Simulation summary

AgAuSn2Sb2 in P-4m2; r2SCAN meta-GGA; theoretical bandgap 0.00 eV
Y3Rh2Sn, thin film exposing the (101) face, around 10 Å in thickness, indices relative to the ordered structure's axes; HSE06 hybrid DFT; theoretical bandgap 0.00 eV
ordered GaTe0.5Se0.5 in P3m1, two-dimensional (2D) nanosheet, 2L; PBE0@PBE; theoretical bandgap 2.33 eV; vs experiment: GaTe0.5Se0.5 (alloy, monoclinic, C2/m): band gap 1.8 eV (nanostructure, photoluminescence)
Sc2S(101) surface in P4/nmm, t_film = 10.1 Å; DFT-LDA; theoretical bandgap 0.00 eV
Y4N3(11-20) surface in R-3m, t_film = 8.6 Å; HISS; theoretical bandgap 0.00 eV
BaSr2Pd in Cmcm; HSE12s; theoretical bandgap 0.00 eV
KPbP(11-20) surface in P63mc, t_film = 6.2 Å; HSE06 hybrid DFT; theoretical bandgap 0.90 eV
ordered Ge0.5Si0.5O2(001) surface in P-421m, t_film = 16.7 Å; HSE06@PBE; theoretical bandgap 2.92 eV